Crystal, Symmetry, Case, Method, Remark, Result, measured
GaAlBP3, "C222_1, #20", +4.5% shear strain between [010] and [001], PBE0@PBE, -, calculated band gap 2.39 eV, -
TiSSe, -, "2D sheet, on the lattice of ZrSSe", DFT (LDA), -, calculated band gap 0.40 eV, -
NiAuSn8, C222, -1% biaxial strain in the (001) plane, DFT (r2SCAN), -, calculated band gap 0.00 eV, -
MnFeBr4, -, "sheet, +2% uniaxial strain in its plane, at right angles to a shortest lattice vector", DFT-PBEsol, -, "density of states at the Fermi level 0.874 states/eV per atom; spin polarisation near the Fermi level -100 %; largest spin moment on one atom 4.348 μB; energy relative to the unstrained cell 1.584 meV/atom; uniaxial stress, positive in tension 0.631 N/m", -
B5P3As2, "R3m, #160", "+3% uniaxial strain along [0001], other dimensions held", GFN1-xTB (tight binding), -, calculated smallest direct gap 2.623 eV, -
face-centered cubic copper, -, -, WC, -, volume 11.4 Å³ per atom, volume = 11.50 Å³/atom (diffraction)
ordered In0.25Ga0.25Al0.5N, "Pm, #6", -0.75% uniaxial strain along [100], PET-OMAD-S+D3(BJ) (machine-learned potential), -, "energy relative to the unstrained cell 0.604 meV/atom; uniaxial stress, positive in tension -2.187 GPa", -
lanthanum gallate, "Imma, #74", -0.75% biaxial strain in the (010) plane, DFT-PBEsol, -, longest distance from La to its first shell of neighbours 2.496 Å; strain normal to the (010) plane 0.728 %, -
SnWO3, -, 2D sheet, DFT-PBEsol, -, mean distance to the nearest neighbour 2.040 Å; height between the outermost atoms 5.075 Å; lattice constant a 4.864 Å; mean distance from the W site to its 6 nearest neighbours 2.025 Å, -
Li2TaNbO6, R3, +3% biaxial strain in the (0001) plane, DFT-PBE, -, lattice constant a 5.407 Å; lattice constant c 14.36 Å; density 5.255 g/cm³; mean distance to the nearest neighbour 1.988 Å; shortest distance from Nb to its first shell of neighbours 1.914 Å; longest distance from Nb to its first shell of neighbours 2.161 Å, -
Ti3Ta3Al2C4, P-3m1, +1.6% biaxial strain in the (11-20) plane, DFT-PBEsol, -, density of states within about 0.4 eV of the Fermi level 0.302 states/eV per atom, -
CrVTe4, Imma, at 2 GPa, DFT (r2SCAN), -, net moment 0.69 μB per atom, -
Zn2Sc3AlO8, "R-3m, #166", -, SevenNet-0 (machine-learned potential), -, elastic constant C44 64.41 GPa; Poisson's ratio (Hill average) 0.304; longitudinal speed of sound in a polycrystal 7.505 km/s; transverse speed of sound in a polycrystal 3.984 km/s; elastic Debye temperature 585.2 K, -
Bi3Sb5, "R3m, #160", -, MACE-MPA-0+D3(BJ) (machine-learned potential), without LO-TO splitting, top optical phonon 133 cm⁻¹, -
HfPtS4, "P2/m, #10", -2.4% biaxial strain in the (100) plane, SevenNet-0+D3(BJ) (machine-learned potential), -, "energy relative to the unstrained cell 8.491 meV/atom; mean in-plane stress, positive in tension -3.011 GPa", -
CdIn2SnO6, P-6m2, -, DFT (r2SCAN), doubtful: it includes the strain energy of another functional's geometry, energy of formation -1.49 eV per atom, -